First-principles data

Ni2CuAl4 (R-3m), (11-20) slab, 4.1 Å thick film / r2SCAN meta-GGA / density of states N(E) averaged over approximately E_F ± 0.2 eV: 0.517 states/eV per atom
LiSnS2 (R-3m), (10-10) slab, 5.4 Å thick film / DFT-LDA (remark: doubtful) / workfunction: 5.1 eV
Cs2SeO3 (P-3m1) / r2SCAN meta-GGA / V/N: 25 Å^3/atom
MgSn2ZnO4 (Pm), Va_Zn[0], 32-atom host supercell, chemical potentials taken from the elemental phases / r2SCAN+D3(BJ) / formation energy: 2.2 eV
UFe2P2 (I4/mmm) / r2SCAN meta-GGA (remark: doubtful: the cells may be in different spin or electronic states, so their differences needn't come from the stated change) / density of states N(E) averaged over approximately E_F ± 0.4 eV: 0.668 states/eV per atom
Mg5In2Sn2 (C2/m), (001) slab, 6.2 Å thick film / r2SCAN meta-GGA / mean distance to the closest neighbouring atom: 3.075 Å / extent of the slab's atomic coordinates along the surface normal: 5.251 Å / smallest interatomic separation: 3.037 Å
MnFe5Co2Ni2 (P4mm) / PET-OMat-S (machine-learned potential) / second-order elastic constant C44: 103.3 GPa / isotropic Poisson ratio (VRH): 0.259
Hf3TiPd2 (P4mm) / SOGGA / density of states N(E) averaged over approximately E_F ± 0.4 eV: 0.713 states/eV per atom
VOCl (Pmmn) / r2SCAN+D3(BJ) / magnetic moment: 0.7 μ_B/atom
chalcopyrite ZnGeAs2, Nb_Ge, substitution level 1/10 / HSE06 hybrid DFT / calculated largest spacing between adjacent energy levels near the Fermi level: 1.158 eV / calculated gap between the highest occupied and lowest unoccupied levels: 1.158 eV / total spin moment per cell: 1 μ_B / largest local spin magnetic moment μ_spin: 0.688 μ_B; vs expt.: undoped ZnGeAs2 (I-42d): band gap = 1.15 eV
Mg4Pd3Cu (C2/m) / HSE06 hybrid DFT / calculated E_gap: 0.0 eV
Tl2PtCl6 (Fm-3m) / r2SCAN+SOC / V/N: 26 Å^3/atom; vs expt.: volume = 25.79 Å³/atom (diffraction)
Ta2W3 (P4/mmm) / EAM (force field) / isotropic shear modulus μ (Hill approximation): 113.4 GPa / E_VRH: 296.3 GPa / second-order elastic constant C11: 381.9 GPa / second-order elastic constant C12: 191.1 GPa / second-order elastic constant C13: 192.2 GPa / second-order elastic constant C33: 381.4 GPa; vs expt.: Ta0.4W0.6 (alloy, Im-3m): Young's modulus = 290 GPa (polycrystal, powder metallurgy, read from smoothed curve)
M-type GdTaO4 (C2/c) / HISS / calculated largest spacing between adjacent energy levels near the Fermi level: 6.462 eV / calculated gap between the highest occupied and lowest unoccupied levels: 6.462 eV / largest local spin magnetic moment μ_spin: 6.938 μ_B
Ca2NF (Fd-3m), (001) surface, 7.4 Å film / PBEsol+D3(BJ) / conduction band minimum below the vacuum level: 0.6 eV
Al3Ga2P5 (Imm2) / MACE-MPA-0 (machine-learned potential) / heat of formation: -0.6 eV/atom
PdNi3GeSi (P3m1), (11-20) slab, 5.9 Å thick film / AM05 / calculated E_gap: 0.0 eV
Nb5W (Cmmm), W_Nb[0] (next to 8 Nb), Nb-rich case, periodic cell with 24 atoms / DFT (PBEsol) / formation energy: 0.0 eV
Mg6Si2N (Fm-3m), Co_Mg, substitution level 1/48 / DFT-LDA (remark: doubtful: it includes the strain energy of another functional's geometry) / substitutional energy: 1.3 eV
Ba2HgO2Br2 (C2/m), S_Br, substitution level 1/8 / PET-OMat-S (machine-learned potential) / substitutional energy: 2.6 eV
TiNbO4 (Pmma), (100) surface, 5.8 Å film / MACE-MPA-0 (machine-learned potential) / specific surface energy: 0.3 J/m^2
AgCuGa4 (P4/mmm), (101) slab, 13.7 Å thick film / r2SCAN meta-GGA / density of states N(E) averaged over approximately E_F ± 0.2 eV: 0.334 states/eV per atom
Pd5Ge (C2/m), (110) slab, 8.9 Å thick film / DFT (PBEsol) / specific surface energy: 1.6 J/m^2
TiMoGe4 (F222), (110) slab, 8.5 Å thick film / HSE06 hybrid DFT (remark: doubtful: it includes the strain energy of another functional's geometry) / specific surface energy: 1.6 J/m^2